| compound | space group | case | functional | remark | cell volume per atom [Å³ per atom] | observed |
|---|---|---|---|---|---|---|
| monoclinic Mg2PbGeO4 | Cm, #8 | - | r²SCAN | - | 13.3 | - |
| trigonal K2GeF6 | P-3m1, #164 | biaxial ε∥ = +2.4%, (0001) plane | GGA-PBEsol | - | 14.7 | unstrained K2GeF6 (P-3m1): volume = 14.13 Å³/atom (diffraction) |
| rhombohedral MoPd | R-3m, #166 | - | MEAM (force field) | - | 15.2 | - |
| tetragonal Zr2RuGe2 | P4/mbm, #127 | +1% strain applied along the [110] axis | HSEsol | - | 17.0 | - |
| triclinic GaAlBAs2P | P1, #1 | - | GGA-PBEsol | doubtful: it relaxed to a cell whose proportions differ from the given one's by over 8% | 18.6 | - |
| L12 FePt3 | - | +0.8% strain applied along the [111] axis | r²SCAN | not the ground state | 14.8 | unstrained FePt3 (Pm-3m): volume = 14.42 Å³/atom (diffraction) |
| tetragonal Ga2TeS | P4/mmm, #123 | - | PET-OMAD-S (machine-learned potential) | - | 21.3 | - |
| orthorhombic BaSr3O8 | Fmmm, #69 | -2% strain applied along the [001] axis | r²SCAN | - | 15.7 | - |